Task: estimate the HISS result for ZnCdMnNbO6 in P1 (spins alternating (001) planes).
Answer: mean atomic volume 11.1 Å³/atom

Q: What does DFT (LDA) give for Nb3MoRu2 in P4/mmm (+1% biaxial strain in the (001) plane)?
A: The near-Fermi-level density of states (DOS, window half-width ≈ 0.2 eV) is 0.815 states/eV per atom.

Task: estimate the DFT-PBEsol result for Ti4Co3IrP4 in P-43m, no. 215.
Answer: enthalpy of formation -1.03 eV/atom

Q: What does HSE06+D3(BJ) give for LiO2I in Cmcm, no. 63?
A: The calculated bandgap energy is 2.23 eV.

Task: estimate the hybrid DFT (HSE06) result for SrSbO3 in C2/m, no. 12 (on the lattice of SrBiO3).
Answer: calculated direct band gap 2.662 eV and optical transition energy (median) 6.604 eV

Task: estimate the PET-MAD-S 1.6 (machine-learned potential) result for CdHg5SSe5 in P3m1, no. 156.
Answer: lowest Γ-point phonon frequency excluding acoustic modes (imaginary reported as negative) 16.88 cm-1

Q: What does HSE06+D3 give for C28H10F8Se4 in P2_1/c, no. 14 (remark: doubtful)?
A: The orientationally averaged effective hole mass (harmonic average) is 1.962 m0.

Q: What does hybrid DFT (HSE06) give for GdCoGe3 in Pmn2_1, no. 31?
A: The near-Fermi-level density of states (DOS, window half-width ≈ 0.2 eV) is 0.174 states/eV per atom, the DOS spin polarization near EF is -4.89 %, the largest on-site spin moment is 7.090 Bohr magnetons and the E − E(I4mm) is 45.25 meV atom⁻¹.

Q: What does PET-OMat-S (machine-learned potential) give for cubic perovskite KOsO3?
A: The mean atomic volume is 12.1 Å³/atom.

Q: What does DFT (r2SCAN) give for HMgOF in Pmn21?
A: The mean atomic volume is 8.6 Å³/atom.
Experiment gives HMgOF (Pnma) a volume of 9.10 Å³/atom (diffraction).

Q: What does hybrid DFT (HSE06) give for In2BiSb in P2_1/m, no. 11?
A: The calculated bandgap energy is 0.00 eV.

Q: What does HSE06+D3 give for C2H6Hg in P2_1/c, no. 14 (remark: doubtful)?
A: The orientationally averaged effective hole mass (harmonic average) is 2.312 m0.

Task: estimate the BEEF-vdW result for Ti6PdSn in R-3, no. 148.
Answer: near-Fermi-level density of states (DOS, window half-width ≈ 0.4 eV) 1.290 states/eV per atom

Q: What does DFT (r2SCAN) give for Ca2VO4 in I-42d, no. 122 (no spin)?
A: The total energy referenced to the ferromagnetically initialised calculation is 480.6 meV per V atom.

Task: estimate the DFT-PBEsol result for TaCo in Pm-3m (-2% biaxial strain in the (001) plane) (remark: not the ground state).
Answer: density 14.23 g/cm³, mean distance to the closest neighbouring atom 2.631 Å, d_min(Ta–first shell) 2.631 Å, longest center-to-vertex distance in the Ta coordination polyhedron 2.631 Å and strain component in the direction normal to (001) 4.000 %

Task: estimate the TPSS result for Rb3MnO4 in I-42m, no. 121.
Answer: largest on-site spin moment 1.572 Bohr magnetons

Q: What does HSEsol give for WP in P6_3/mmc, no. 194 (remark: doubtful: it includes the strain energy of another functional's geometry)?
A: The E − E(Pnma) is 808.6 meV atom⁻¹.

Task: estimate the MS-PBEl result for MgPtPd2 in P4/mmm.
Answer: enthalpy of formation -0.52 eV/atom

Task: estimate the DFT (r2SCAN) result for GeSe2 in P4_12_12, no. 92 (+4.5% shear strain between [100] and [001]).
Answer: average electron effective mass 0.58 m0

Q: What does DFT-PBEsol give for NbCo2Ge in Fm-3m, no. 225?
A: The enthalpy of formation is -0.26 eV/atom.

Task: estimate the DFT (r2SCAN) result for MoSnS4 in Pmmn, no. 59.
Answer: near-Fermi-level density of states (DOS, window half-width ≈ 0.4 eV) 0.384 states/eV per atom

Q: What does DFT-PBEsol give for WPd6Ga in P4/mmm (-2% biaxial strain in the (100) plane)?
A: The near-Fermi-level density of states (DOS, window half-width ≈ 0.2 eV) is 0.680 states/eV per atom, the strain energy is 11.46 meV atom⁻¹ and the mean biaxial stress (tension positive) is -6.363 GPa.

Task: estimate the DFT (LDA) result for Pt2PbGa2 in P63/mmc (remark: doubtful: it includes the strain energy of another functional's geometry).
Answer: enthalpy of formation -0.45 eV/atom

Q: What does DFT-PBEsol give for RuIr3Ni4Ge4 in P3m1, no. 156?
A: The density is 12.89 g/cm³, the mean distance to the closest neighbouring atom is 2.450 Å, the a is 4.144 Å, the c is 10.42 Å and the mean radius of the first coordination shell around the iridium site is 2.679 Å.